Calculated properties

- Cd4S2Te3Zn (space group Cm): Stillinger-Weber (force field) cell volume per atom 28.8 Å^3/atom
- Au2S3SeSnSr (space group P1): GGA-PBEsol directional harmonic mean hole mass ⟨1/mh*⟩⁻¹ 0.528 m_e
- (010)-oriented Ag5Sn surface (space group Cmmm), 18.1 Å film: r2SCAN+D3(BJ) electronic density of states near the Fermi level (within about 0.2 eV) 0.343 states/eV per atom
- Au6GeSr (space group R-3m): HSE electronic density of states near the Fermi level (within about 0.2 eV) 0.281 states/eV per atom
- (010)-oriented In2Te surface (space group Cmcm), 19.4 Å film: r2SCAN+SOC electronic density of states near the Fermi level (within about 0.2 eV) 0.324 states/eV per atom
- (100)-oriented La4SSe5 surface (space group Immm), 4.3 Å film: r²SCAN surface energy per unit area 0.62 J/m^2
- AuCIrSr2 (space group P4/mmm), P substitutional on C, 1 in 6: GGA-PBEsol electronic density of states near the Fermi level (within about 0.4 eV) 0.355 states/eV per atom
- hcp Ni (space group P63/mmc), Mn substituting for Ni, 1 in 36: GGA-PBEsol electronic density of states near the Fermi level (within about 0.4 eV) 1.563 states/eV per atom, spin polarization around the Fermi energy -64.85 %, total magnetic moment per cell 25.86 μB, largest local spin magnetic moment μ_spin 3.020 μB
- PtSe3TeTi (space group P3m1): DFT-LDA electronic density of states near the Fermi level (within about 0.4 eV) 0.486 states/eV per atom
- AlLi2Se4Tl (space group I-4), neutral Se vacancy, 32-atom cell, from the pure elements: r2SCAN+D4 energy of formation 2.07 eV
- (110)-oriented Co5Hf4Zr surface (space group P4/mmm), 8.8 Å film: HSE (remark: doubtful) electron work function 4.08 eV
- CrRh5 (space group P-62m), (10-10) surface, 12.0 Å film: optB88-vdW (remark: doubtful: it includes the strain energy of another functional's geometry) surface energy per unit area 2.88 J/m^2
- Al4GaN5 (space group Immm): r²SCAN cell volume per atom 8.5 Å^3/atom
- Mo3Ru (space group Pm-3n), neutral Mo vacancy, 32-atom cell: HSE electronic density of states near the Fermi level (within about 0.4 eV) 0.808 states/eV per atom
- FeLaO6SnSr (space group Pc), Zn substitutional on Fe, 1 in 4: r²SCAN (remark: not the ground state) substitutional energy 1.36 eV
- (010)-oriented SnY2Zn surface (space group P2_1/m), 4.2 Å film: r²SCAN mean nearest-neighbour distance 2.809 Å, height difference between the highest and lowest nuclei in the film 2.133 Å, min. internuclear distance 2.734 Å
- In4GaAs5 (space group I-4m2), neutral As vacancy (site 1 of 3), 30-atom cell: BEEF-vdW calculated widest band gap in the vicinity of the Fermi level 0.261 eV, calculated energy gap between occupied and unoccupied states 0.000 eV [experiment: In0.8Ga0.2As (alloy, zinc blende, F-43m): band gap = 0.56 eV (film, 77 K, photoluminescence)]
- Ta2WMoS8 (space group P-6m2): rev-vdW-DF2 formation energy per atom -1.09 eV/atom
- HfO6SnSr2 (space group I4/m): SevenNet-0 (machine-learned potential) lowest zone-center optical phonon frequency (negative if imaginary) -79.92 cm⁻¹
- BeZn3S2Se2 (space group R3m), (11-20) surface, 7.6 Å film: HSE03 ionization potential (IP) 6.51 eV
- (010)-oriented Ag2BaTe2 surface (space group Pnma), 9.2 Å film: mBEEF (remark: doubtful: it includes the strain energy of another functional's geometry) surface energy per unit area 0.33 J/m^2
- Ti2Ni2Al (space group P4/mbm), Ag substituting for Ni, 1 in 12: r²SCAN substitutional energy 1.48 eV
- antiperovskite CNi3Zn, Mg substitutional on Zn, 1 in 8: TM (remark: doubtful: it includes the strain energy of another functional's geometry) substitutional energy -0.47 eV
- ScAgTe2 (space group R3m), (11-20) surface, 6.3 Å film: HSE surface energy per unit area 0.40 J/m^2
- AsMgNi2O6 (space group R3), neutral interstitial Mg, 40-atom cell: GGA-PBEsol electronic density of states near the Fermi level (within about 0.4 eV) 0.225 states/eV per atom, spin polarization around the Fermi energy 70.69 %, total magnetic moment per cell 14 μB, largest local spin magnetic moment μ_spin 1.383 μB
- Hf3Li2N6Zr (space group Cm): PET-OMat-S (machine-learned potential) formation energy per atom -1.59 eV/atom
- Mo2Si4V9Zr (space group P1), far pair: PET-OMat-S (machine-learned potential) (remark: doubtful: the cells may differ in a second way, such as a distortion that only some of them made, so their differences needn't come from the stated change) energy change ΔE on forming the pair from isolated defects -0.535 eV
- La2Rh4Sb3Y (space group P-4m2), neutral Rh on the Sb site (5-fold site), 30-atom cell: r2SCAN+D3(BJ) electronic density of states near the Fermi level (within about 0.4 eV) 0.649 states/eV per atom
- Al4As5In3Sb2 (space group Cm), neutral Sb on the As site (site 4 of 5), 42-atom cell, from the pure elements: r²SCAN energy of formation 0.58 eV
- Zr2CuS4 (space group I41/amd), neutral Cu vacancy, 28-atom cell: r²SCAN electronic density of states near the Fermi level (within about 0.4 eV) 0.351 states/eV per atom
- Ta4NbW5 (space group P4/mmm), (101) surface, 9.4 Å film: GGA-PBEsol electron work function 4.06 eV
- (010)-oriented PdSc surface (space group Cmcm), 9.8 Å film: GGA-PBEsol surface energy per unit area 1.21 J/m^2